Computed values

compound, space group, system, theory, theoretical band gap [eV], expt.
rhombohedral Sn₂P₂S₆, "R-3, No. 148", -, DFT-HSE06, 2.1, -
tetragonal ThCuAsO, "P4/nmm, No. 129", -, DFT-HSE06, 0.0, -
TlSe-type In₀.₅Ga₀.₅Se, -, -, DFT-HSE06, 0.1, -
Rb3Au3Sb2, R-3m, -, DFT-HSE06, 1.5, -
rhombohedral GaGeTe₃, "R-3, No. 148", -, DFT-HSE06, 0.8, -
orthorhombic Cs₂Te₃, "Cmc2₁, No. 36", start: r²SCAN, GW (G₀W₀@r2SCAN), 1.4, -
orthorhombic KBa₂Ta₃O₁₀, "Amm2, No. 38", -, DFT-r2SCAN, 2.4, KBa2Ta3O10 (phase not stated): band gap 3.5 eV (powder)
monoclinic NbNS, "P2₁/m, No. 11", -, DFT-HSE06, 1.1, -
hexagonal Lu₂TlC, "P6₃/mmc, No. 194", -, DFT-r2SCAN, 0.0, -
rhombohedral Ba₂TiSnO₆, "R-3m, No. 166", -, DFT-HSE06, 4.0, -
rhombohedral Ba₂YBiO₆, "R-3, No. 148", -, DFT-HSE06, 3.8, -
1T-ZrSe₂, -, -, DFT-HSE06, 1.0, band gap 1.18 eV
hexagonal Ba₅In₃Ga₂Bi, "P-6m2, No. 187", -, DFT-r2SCAN, 0.0, -
cubic Zn(CN)₂, "P-43m, No. 215", -, DFT-HSE06, 7.8, -
Ti2NiCu, Pmm2, -, DFT-r2SCAN, 0.0, -
orthorhombic Cd₃PoSe₂, "Imm2, No. 44", -, DFT-r2SCAN, 0.3, -